DFT results

Task: estimate the MS1 result for Rb2CuAuC4 in Pmmm.
Answer: formation energy per atom 0.21 eV atom⁻¹

Task: estimate the DFT-LDA result for GaAl2BSb4 in R3m.
Answer: V/N 25.5 Å³/atom

Q: What does PET-OMat-S+D3(BJ) (machine-learned potential) give for ordered Zn0.5Hg0.5Se in Cm?
A: The bulk elastic modulus is 53 GPa.

Task: estimate the DFT-LDA result for La2SeF2Cl2 in R-3m.
Answer: V/N 21.3 Å³/atom

Q: What does DFT (PBEsol) give for the zirconium tantalum aluminum carbide ZrTa3Al2C2 in P3m1?
A: The N(E) within ~0.2 eV of E_F is 0.341 states/eV per atom, the Voigt–Reuss–Hill shear modulus is 123.4 GPa, the VRH Young's modulus is 303.1 GPa, the elastic stiffness coefficient c11 is 339.6 GPa, the elastic stiffness coefficient c12 is 106.4 GPa and the elastic stiffness coefficient c13 is 116.7 GPa.

Task: estimate the r2SCAN meta-GGA result for the hafnium palladium nickel germanide HfPdNi2Ge2 in P4mm (+3% biaxial strain in the (001) plane).
Answer: phonon-induced electrical resistivity parallel to the basal plane at 300 K 60.26 micro-ohm cm, c-axis resistivity due to electron-phonon scattering at 300 K 97.36 micro-ohm cm, λ_e-ph 0.999 and electron mean free path at 300 K 1.797 nm

Q: What does r2SCAN meta-GGA give for the zirconium tantalum silicide ZrTaSi in I4/mmm?
A: The V/N is 18.1 Å³/atom.

Task: estimate the PBEsol+DMFT result for the manganese aluminum silicide Mn2AlSi2 in P-3m1 (remark: not the ground state).
Answer: max. long-lived d moment (PM state) 1.278 μB, instantaneous d-shell moment (maximum over sites) 2.240 μB and quasiparticle mass enhancement 2.616

Task: estimate the r2SCAN meta-GGA result for B5P3BiSb in R3m.
Answer: D_calc 5.434 g/cc, avg. NN distance r_NN 2.041 angstrom, length of lattice vector a 3.450 angstrom, lattice parameter c 42.49 angstrom and ⟨d_NN⟩ (Bi site, 4-fold coordination) 2.268 angstrom

Q: What does M11-L give for the potassium bismuth fluoride KBiF4 in P4/mmm?
A: The directional harmonic mean hole mass ⟨1/m_h*⟩⁻¹ is 2.345 m0.

Task: estimate the HISS+SOC result for the rubidium indium bismuth iodide Rb2InBiI6 in R-3 (-1.2% biaxial strain in the (11-20) plane) (remark: doubtful: the gap is so narrow that the bands may be crossed or inverted).
Answer: calculated band gap E_g 0.10 eV

Task: estimate the DFT (PBEsol) result for Ag2CdSiS4 in Pmn21 (+1.2% biaxial strain in the (010) plane) (remark: without LO-TO splitting).
Answer: highest phonon wavenumber at q = 0 (without LO–TO splitting) 508 1/cm

Q: What does r2SCAN meta-GGA give for SrCaI2Br2 in P-1?
A: The total (electronic + ionic) dielectric constant is 7.8.

Q: What does BEEF-vdW give for KTO in R-3?
A: The V/N is 15.9 Å³/atom.
Experimentally, KTaO3 (Pm-3m) has a volume of 12.69 Å³/atom (298 K, diffraction).

Q: What does rVV10 give for TiPtS2Se2 in P-3m1 (at 4.5 GPa) (remark: without LO-TO splitting)?
A: The highest phonon wavenumber at q = 0 (without LO–TO splitting) is 336 1/cm.

Q: What does DFT-LDA give for intermetallic NbNi6Ga in P4/mmm?
A: The N(E) within ~0.2 eV of E_F is 0.208 states/eV per atom.

Q: What does r2SCAN meta-GGA give for Ga4AlP2Bi3 in R3m?
A: The V/N is 27.0 Å³/atom.

Task: estimate the r2SCAN meta-GGA result for intermetallic HfTa2Al4 in I4/mmm.
Answer: formation energy per atom -0.36 eV atom⁻¹

Q: What does HSE06 hybrid DFT give for intermetallic MgTiIrAl in F-43m (+1.6% biaxial strain in the (001) plane)?
A: The calculated band gap E_g is 1.54 eV.

Q: What does DFT (PBEsol) give for intermetallic Ni2PtCo in P4/mmm?
A: The longitudinal wave speed c_L in a polycrystal is 5.452 km/s, the transverse acoustic velocity v_T in polycrystalline form is 2.945 km/s and the θ_D from elastic constants is 430.9 K.

Task: estimate the DFT-LDA result for PtCl2Br2 in P2/m.
Answer: formation energy per atom -0.72 eV atom⁻¹

Task: estimate the rVV10 result for V3Se2 in I4/mmm.
Answer: lowest optical phonon frequency at Γ (imaginary shown as negative) 63.59 1/cm

Task: estimate the DFT (PBEsol) result for Ta3Li2 in I4/mmm.
Answer: V/N 17.2 Å³/atom

Task: estimate the PET-OMat-S (machine-learned potential) result for Hf2V3Mn in R-3m.
Answer: formation energy per atom -0.15 eV atom⁻¹

Task: estimate the r2SCAN meta-GGA result for CuInSiS4 in I-4 (-1% biaxial strain in the (001) plane).
Answer: V/N 21.6 Å³/atom

Q: What does PET-MAD-S 1.6 (machine-learned potential) give for Ti4Bi2Sb5As in Amm2?
A: The transverse acoustic velocity v_T in polycrystalline form is 2.118 km/s and the θ_D from elastic constants is 251.7 K.

Q: What does SevenNet-l3i5 (machine-learned potential) give for VMo2SiC4 in P3m1 (remark: doubtful: it relaxed to a cell whose proportions differ from the given one's by over 8%)?
A: The elastic stiffness coefficient c11 is 267.5 GPa, the elastic stiffness coefficient c12 is 162.0 GPa, the elastic stiffness coefficient c13 is 193.1 GPa, the elastic stiffness coefficient c33 is 304.2 GPa and the elastic stiffness coefficient c44 is -25.58 GPa.

Q: What does PET-OMat-S+D3(BJ) (machine-learned potential) give for In3PSb2 in P3m1?
A: The elastic stiffness coefficient c44 is 14.70 GPa, the Poisson's ratio (Voigt–Reuss–Hill average) is 0.327, the Vickers hardness H_V from an empirical formula is 2.624 GPa, the longitudinal wave speed c_L in a polycrystal is 3.539 km/s, the transverse acoustic velocity v_T in polycrystalline form is 1.796 km/s and the θ_D from elastic constants is 189.2 K.

Q: What does r2SCAN meta-GGA give for Ag2Ga2S3Se in C2 (remark: doubtful: two programs disagree under PBEsol; without LO-TO splitting)?
A: The highest phonon wavenumber at q = 0 (without LO–TO splitting) is 353 1/cm.

Q: What does DFT (PBEsol) give for GaAl5N6 in P31m?
A: The elastic stiffness coefficient c13 is 103.3 GPa, the elastic stiffness coefficient c33 is 366.0 GPa, the elastic stiffness coefficient c44 is 105.9 GPa, the Poisson's ratio (Voigt–Reuss–Hill average) is 0.255, the Vickers hardness H_V from an empirical formula is 17.63 GPa and the longitudinal wave speed c_L in a polycrystal is 9.707 km/s.

Q: What does r2SCAN meta-GGA give for Sr2Sc2O2S3 in C2/m?
A: The total (electronic + ionic) dielectric constant is 15.1.

Q: What does DFT (PBEsol) give for intermetallic RuAu3 in Cmmm (on the lattice of RuRh3) (remark: without LO-TO splitting)?
A: The highest phonon wavenumber at q = 0 (without LO–TO splitting) is 294 1/cm.